DFT results

## C6NbTa4Ti [P3m1]
DFT-HSE06 results
calculated band-gap energy: 0.00 eV

## As3In7N3Sb [Imm2], -2.4% uniaxial strain along [001]
HSEsol results
calculated band-gap energy: 0.00 eV

## Al2Ru5Ta2Ti [P4/mmm]
r2SCAN+SOC results
calculated band-gap energy: 0.00 eV

## BaCu2O4Se2Sr3 [I4mm]
DFT-HSE06 results
calculated band-gap energy: 0.00 eV

## rock-salt BaO, -1% biaxial strain in the (001) plane
DD-r2SCANH results
calculated band-gap energy: 4.08 eV
experiment: unstrained BaO (NaCl structure, Fm-3m): band gap 3.98 eV (2 K, direct, at X)

## MgZn8 [I4/mmm]
HSE12s results
calculated band-gap energy: 0.00 eV

## Bi4S3Te3 [Pmn2_1], +1.5% shear strain between [010] and [100]
HSE06+D3(BJ) results
calculated band-gap energy: 1.19 eV
experiment: unstrained Bi2Te1.5S1.5 (alloy, R-3m): band gap 0.2 eV (ARPES at 10-80 K)

## BeC2 [P42/mnm]
mBJ results
calculated band-gap energy: 2.18 eV